DFT results

4H-Si (P63/mmc) (+3% biaxial strain in the (11-20) plane) was studied in modified Tersoff (force field), where its volume equals 20.7 Å^3/atom. Experimentally, unstrained Si (Fd-3m) has a volume of 20.02 Å³/atom (diffraction).
Within DFT (PBEsol), HfW<sub>2</sub>MoN<sub>4</sub> (P-3m1) is found to have a volume of 10.3 Å^3/atom.
ordered W<sub>0.5</sub>Mo<sub>0.5</sub>N (P3m1) was studied in PET-MAD-S 1.6 (machine-learned potential), where its volume equals 10.1 Å^3/atom.
Within PBE+D2, NbMo (R-3m) is found to have a volume of 17.2 Å^3/atom.